Ca₆SeTeS₄ (C2) / PBEsol / average volume per atom 24.3 Å³/atom
Li₂O (P4₂/mnm), relaxed from P42/mnm / PBEsol / average volume per atom 9.4 Å³/atom; vs measured: Li2O (Fm-3m): volume 8.26 Å³/atom (diffraction)
cubic BAs, uniaxially strained by +3% along [001] / r²SCAN+D3(BJ)-ATM / average volume per atom 13.8 Å³/atom; vs measured: unstrained BAs (F-43m): volume 13.63 Å³/atom (diffraction)
Zr₂TiSSe₅ (Cm), P = 2 GPa / rVV10 / average volume per atom 23.2 Å³/atom
Pt2CuIn (Cmmm) / PBEsol / average volume per atom 15.3 Å³/atom
KMgZnBO₃Cl₂ (R3) / PBEsol / average volume per atom 20.9 Å³/atom
SrAg₄Sb₂ (R3̄m) / r2SCAN / average volume per atom 23.6 Å³/atom; vs measured: volume 23.19 Å³/atom (295 K, diffraction)
InGa4Bi5 (I-4m2) / optB88-vdW / average volume per atom 35.4 Å³/atom
MgZn₃O₄ (I4/mmm) / MACE-MPA-0 (machine-learned potential) / average volume per atom 10.1 Å³/atom
Co2PtNiAl2 (P4mm) / PET-OMat-S (machine-learned potential) / average volume per atom 12.3 Å³/atom
Al₄NAs₃ (Amm2) / PBEsol / average volume per atom 19.1 Å³/atom
MgScNO (P4/mmm) / SCAN / average volume per atom 10.5 Å³/atom
SnPbGe₂ (Pmc2₁) / r2SCAN / average volume per atom 30.3 Å³/atom
SrMgZnGa2 (I-4m2), at 1 GPa / HSE06 / average volume per atom 22.0 Å³/atom
Cs₂CaCdBr₆ (Fm3̄m) / HSE06 / average volume per atom 36.2 Å³/atom
InBiV₂O₈ (I4̄m2) / r²SCAN+D3(BJ)-ATM / average volume per atom 13.2 Å³/atom
Zr3Sc3Ru2Pd4 (I4/mmm), +1.6% biaxial strain in the (110) plane / SevenNet-l3i5 (machine-learned potential) / average volume per atom 18.3 Å³/atom
HfMgAl₂ (P4/mmm) / r2SCAN / average volume per atom 17.9 Å³/atom
Rb3K2AgBi2 (R-3m) / PBEsol / average volume per atom 40.1 Å³/atom
TiZn₂Ge (P4/mmm) / HSE06 / average volume per atom 14.9 Å³/atom
Fr₂Cs₂CuBr₃ (Cmmm) / PBEsol / average volume per atom 47.7 Å³/atom
CdHg2Se2Te (Cmc21) / r2SCAN / average volume per atom 31.3 Å³/atom
VPb₂Br₆ (C2/m) / r²SCAN+rVV10 / average volume per atom 29.3 Å³/atom
In₄GaPAs₄ (R3m), (0001) biaxial strain, ε = +3% / HISS / average volume per atom 27.4 Å³/atom
Cu2CdSnTe4 (I-42m) / LDA / average volume per atom 28.3 Å³/atom
Si-III, (001) biaxial strain, ε = -0.8% / vdW-DF2 / average volume per atom 19.6 Å³/atom; vs measured: unstrained Si (Ia-3): volume 18.26 Å³/atom (diffraction)
ScZrIn (I4mm) / AM05 / average volume per atom 22.2 Å³/atom
CoNi₂Ga (P4/mmm) / rVV10 / average volume per atom 11.7 Å³/atom
Ca₂AuO₂Br (R3̄m), (0001) biaxial strain, ε = -3% / vdW-DF3-opt2 / average volume per atom 18.8 Å³/atom
RaO (P63/mmc) / HSE06 / average volume per atom 22.5 Å³/atom
MgBeZnSe₃ (P3m1) / r²SCANh / average volume per atom 21.9 Å³/atom
Y₂Br₄ICl (Cm) / MACE-MPA-0+D3(BJ) (machine-learned potential) / average volume per atom 35.8 Å³/atom